Simulation summary

Hf4CrSi [P4/mcc] by PBE -> net magnetic moment μ 0.00 μ_B/atom
monoclinic V₅O₁₂ [C2] by r2SCAN -> net magnetic moment μ 0.06 μ_B/atom
cubic NiPd [Pm3̄m] by WC -> net magnetic moment μ 0.50 μ_B/atom
trigonal Mn₂Zn₂Ta₂O₉ [P3̄c1] by r2SCAN -> net magnetic moment μ 0.00 μ_B/atom
cubic AuNi₂Sn [Fm3̄m], cell parameters taken from PdNi₂Sn by revPBE -> net magnetic moment μ 0.00 μ_B/atom
trigonal Mo₃ReS₄Se₄ [P3m1] by PBE+D3(BJ) -> net magnetic moment μ 0.00 μ_B/atom
trigonal NbCrN₂ [P3m1], cell parameters taken from NbVN₂ by r2SCAN -> net magnetic moment μ 0.34 μ_B/atom
rhombohedral CuScCr₂Se₆ [R3] by PBEsol -> net magnetic moment μ 0.46 μ_B/atom
orthorhombic FePtPdNi [Pmmm], (010) plane strained biaxially by +1.2% by PBE -> net magnetic moment μ 1.18 μ_B/atom
L10 NiFe [P4/mmm], (001) plane strained biaxially by -2.4% by LDA -> net magnetic moment μ 1.45 μ_B/atom; vs measured: unstrained NiFe (alloy, Fm-3m): saturation moment per atom 1.64 μB (magnetic induction)
cubic MnPtGa [F4̄3m] by PBE (remark: not the ground state) -> net magnetic moment μ 1.22 μ_B/atom; vs measured: saturation moment per atom 1.06 μB (C1_b half-Heusler)
kesterite-type Cu₂NiSnS₄, (001) biaxial strain, ε_∥ = -2.25%, ε_⊥ = 0 by PBE -> net magnetic moment μ 0.00 μ_B/atom
monoclinic MoCrSi₂S₂ [P2/m] by PBEsol (remark: not the ground state) -> net magnetic moment μ 0.16 μ_B/atom
tetragonal Sr₂RuNbO₆ [I4/m] by LDA -> net magnetic moment μ 0.08 μ_B/atom
orthorhombic MnCoP [Pnma], (001) plane strained biaxially by -1.5% by PBE -> net magnetic moment μ 0.98 μ_B/atom; vs measured: unstrained MnCoP (Pnma): net moment 1.01 μB/atom (from the magnetisation)
orthorhombic BaMnPbAs [Imm2] by r2SCAN -> net magnetic moment μ 0.00 μ_B/atom